Computed values

tetragonal Ti4N5 in I4/m, #87; r2SCAN meta-GGA; density 4.74 g/cm³; cohesive energy 6.47 eV/atom; states at Fermi level 0.22 per eV per atom
B2 ScZn in Pm-3m; DFT (PBE); energy of formation -0.4 eV per atom [experimental value: formation enthalpy = -83 kJ/mol (298 K, high-temperature direct synthesis calorimetry)]
monoclinic ZnTeO4 in P21/c, #14; r2SCAN+rVV10; density 6.37 g/cm³; energy above competing phases -28 meV/atom; cohesive energy 3.92 eV/atom
trigonal Pt3Bi4Te2 in P31m, #157; rev-vdW-DF2; exfoliation energy 45.9 meV/Å²
tetragonal TaO(AsO4) in P4/n, #85; r2SCAN meta-GGA; density 6.43 g/cm³; energy above competing phases 6 meV/atom; cohesive energy 5.79 eV/atom
orthorhombic GdCoGa2 in Cmmm, #65; r2SCAN meta-GGA; volume 18 Å³ per atom
Si(111) with coverages θ_H = 2/3 and θ_Br = 1/3 at strain ε = +0.5%; VASP (PBE); grafting energy -0.245 eV per site; electron affinity 4.57 eV
MgIrGa3 in Pm-3m; r2SCAN meta-GGA; energy of formation -0.3 eV per atom
orthorhombic Ba2RhPt2 in Cmce, #64; r2SCAN meta-GGA; density 10.21 g/cm³; cohesive energy 4.84 eV/atom; states at Fermi level 0.596 per eV per atom
cubic ZnIr2S4 in Fd-3m, #227; r2SCAN meta-GGA; energy of formation -0.6 eV per atom
tetragonal CaNd4S5F4 in P4/nmm, #129; r2SCAN meta-GGA; density 5.40 g/cm³; energy above competing phases 18 meV/atom
hexagonal BaAuSi(10-11) surface in P63/mmc, #194; DFT (PBE); surface energy 0.7 J/m²